First-principles data

crystal & symmetry & system & lab value & functional & remark & result \\
\hline
dichromium boride & I4/mcm & -2% biaxial strain in the (001) plane & unstrained Cr2B (I4/mcm): volume = 9.67 Å³/atom (diffraction) & MACE-MPA-0 (machine-learned potential) & - & volume 9.2 Å³/atom \\
LiOsSb$_2$O$_6$ & R3 & - & - & SevenNet-0 (machine-learned potential) & - & formation energy per atom -1.29 eV atom⁻¹ \\
wadsleyite-type zinc silicate & - & +1.5% biaxial strain in the (001) plane & unstrained Zn2SiO4 (Imma): volume = 9.90 Å³/atom (diffraction) & HSE06 & - & volume 10.1 Å³/atom \\
La-Os compound LaOs$_2$ & Fd-3m & on the lattice of UOs2 & - & PBEsol & - & DOS near E$_F$ (about ±0.2 eV) 1.184 states/eV per atom \\
CsRbNa$_2$Cd$_2$O$_4$ & C2 & -2.4% biaxial strain in the (001) plane & - & r²SCAN & - & volume 18.2 Å³/atom \\
GaS$_2$ (gallium sulfide) & P-1 & - & - & r²SCAN & doubtful: it includes the strain energy of another functional's geometry & formation energy per atom -0.58 eV atom⁻¹ \\
Ti-Ir compound Ti$_3$Ir & P4/mmm & - & Ti3Ir (Pm-3n): volume = 15.64 Å³/atom (diffraction) & r²SCAN & - & volume 15.4 Å³/atom \\
WPt3 & P63/mmc & on the lattice of WRh3 & - & WC & - & DOS near E$_F$ (about ±0.2 eV) 0.608 states/eV per atom \\
Nb-W-Mo compound Nb$_3$W$_3$Mo$_2$ & Cmm2 & +1% uniaxial strain along [100] & - & HSE06 & - & DOS near E$_F$ (about ±0.2 eV) 0.490 states/eV per atom \\
CuGa$_3$As$_2$Se$_2$ & P-4m2 & - & - & r²SCAN & - & unit-cell edge length a 3.980 Å; cell parameter along the c axis 11.27 Å; density ρ 5.404 g/cm3; mean nearest-neighbor separation 2.427 Å \\
Cu$_2$ZnSnS$_3$Se & Cc & +2% biaxial strain in the (001) plane & - & r²SCAN & - & longest Se bond length in the first coordination shell 2.578 Å; ε$_{zz}$ (z normal to the (001) plane) -1.811 % \\
Mg-Sc-Sn compound MgScSn$_6$ & P4/mmm & - & - & LDA & doubtful: it includes the strain energy of another functional's geometry & formation energy per atom -0.19 eV atom⁻¹ \\
LaTi$_2$BiO$_6$ (lanthanum titanium bismuth oxide) & I4mm & - & - & WC & - & DOS near E$_F$ (about ±0.2 eV) 0.448 states/eV per atom; spin polarization P close to the Fermi level 39.26 %; largest atomic spin magnetic moment 0.427 μB \\
manganese aluminum boride MAB phase & Cmmm & +1.2% biaxial strain in the (100) plane & - & PBEsol & - & longest Al bond length in the first coordination shell 2.286 Å; ε$_{zz}$ (z normal to the (100) plane) -0.801 % \\
La-Pt-Ga compound LaPtGa$_2$ & Cmmm & -3% biaxial strain in the (010) plane & - & rMS-RPBEl & - & volume 20.4 Å³/atom \\
Ti-Ni compound TiNi$_7$ & P-6m2 & on the lattice of VNi7 & - & LDA & - & net spin moment 0.12 μ_B/atom \\